- Ag4PdNiSn2 (space group No. 6), ε_biax = -2% in the (001) plane: MACE-MPA-0 (machine-learned potential) strain energy per atom 4.263 meV per atom, average in-plane stress (σxx + σyy)/2 (tensile > 0) -1.834 GPa
- Mg3Zn2S5 (space group No. 71), uniaxial [010] strain of -3%: GGA-PBEsol computed minimum direct energy gap 1.119 eV
- AlGaO3 (space group No. 148): GGA-PBE computed minimum direct energy gap 3.917 eV [lab value: AlGaO3 (alloy, R-3c): band gap = 6.45 eV (film, XPS energy-loss onset)]
- Hf3WCN3 (space group No. 99): GGA-PBE formation energy from the elements -1.13 eV per atom
- ScB6N7 (space group No. 42), at the lattice parameters of AlB6N7: PBE+D3(BJ) electron band mass 0.73 m0
- CdZn4S5 (space group No. 156), ε_biax = -2% in the (0001) plane: SevenNet-l3i5+D3(BJ) (machine-learned potential) mean atomic volume 20.1 Å^3/atom
- InGaAlP3 (space group Cm): GGA-PBE hole effective mass (harmonic mean over directions) 0.275 m0
- rock-salt vanadium nitride (space group No. 225): r2SCAN meta-GGA N(E) within ~0.2 eV of EF 0.844 states/eV per atom
- WMo3Te8 (space group Imm2), +3% biaxial strain in the (010) plane, other dimensions held: rev-vdW-DF2 (remark: doubtful) strain energy per atom 20.61 meV per atom
- W2Mo2SSe7 (space group No. 6), ε_biax = +1.5% in the (001) plane: PBE+D3(BJ) (remark: doubtful) electron band mass 0.54 m0
- InGaBAs3 (space group P3m1): GGA-PBE elastic tensor component C33 158.3 GPa, elastic tensor component C44 34.67 GPa
- InGaS3 (space group No. 155): MACE-MPA-0 (machine-learned potential) lowest zone-center optical phonon frequency (negative if imaginary) 57.57 1/cm
- SiC (space group Pmm2), +1.5% biaxial strain in the (100) plane: SevenNet-0 (machine-learned potential) (remark: doubtful: it relaxed to a cell whose proportions differ from the given one's by over 8%) strain energy per atom 4.349 meV per atom, average in-plane stress (σxx + σyy)/2 (tensile > 0) 4.296 GPa
- GeSi2N4 (space group No. 11), ε_biax = +1.5% in the (001) plane: GFN1-xTB (tight binding) mean atomic volume 12.0 Å^3/atom
- iron monosilicide (space group No. 194): LAK (remark: doubtful: it includes the strain energy of another functional's geometry) formation energy from the elements 0.59 eV per atom [lab value: FeSi (FeSi type, P213): formation enthalpy = -19.2 kcal/mol]
- GaTaCGe (space group R3m): GGA-PBEsol crystallographic density Dx 8.652 g/cm^3, mean NN distance 2.095 angstrom, a-axis lattice constant 3.211 angstrom, average distance from the Ta site to its first coordination shell 1.950 angstrom